Calculated properties

crystal & space group & case & theory & remark & result & experimental value \\
\hline
Mg3CdZn2Se6 & Cm & on the lattice of Mg3CdZn2S6 & HSE06 & - & theoretical energy gap 3.31 eV & - \\
monoclinic Ba3HfZr2P6 & C2/m, No. 12 & - & SevenNet-0 (machine-learned potential) & - & GH 28.80 GPa; polycrystalline Young's modulus (Hill) 76.05 GPa; Poisson's ratio from the Hill-averaged bulk and shear moduli 0.320; isotropic aggregate VP 4.595 km/s; transverse sound velocity vt of the polycrystalline aggregate 2.363 km/s; Debye characteristic temperature from elastic data 266.9 K & - \\
monoclinic VPt2SSe5 & Cm, No. 8 & - & v2-sregTM & - & total magnetic moment per atom 0.11 μ_B/atom & - \\
Sn3PtNi12 & P4/mmm & - & r2SCAN & - & theoretical energy gap 0.00 eV & - \\
double perovskite Ba2MnWO6 & - & - & PBEsol & not the ground state & total magnetic moment per atom 0.49 μ_B/atom & - \\
orthorhombic ZnP2 & Pna21, No. 33 & - & r2SCAN & doubtful & hole eff. mass (directional harmonic avg.) 0.414 m_e & ZnP2 (P21/c): hole mass = 4.27 m_e (along a, exciton reflectivity and transmission spectra) \\
orthorhombic ordered Zr0.75Ti0.25Se2 & Cmmm, No. 65 & +3% uniaxial strain along [010] & SOGGA & - & strain energy per atom 9.107 meV per atom; uniaxial stress (+ tensile, − compressive) 3.893 GPa & - \\
HfMnPt2 & P4/mmm & - & PET-OMat-S (machine-learned potential) & - & formation energy -0.81 eV atom⁻¹ & - \\